[BLYP] Th3N4 (R-3m): cell volume per atom = 17.8 Å³/atom; vs measured: volume = 16.94 Å³/atom (diffraction)
[optB86b-vdW] L21 Fe2SnV: local spin moment on Fe = 1.35 μ_B, local spin moment on V = 0.00 μ_B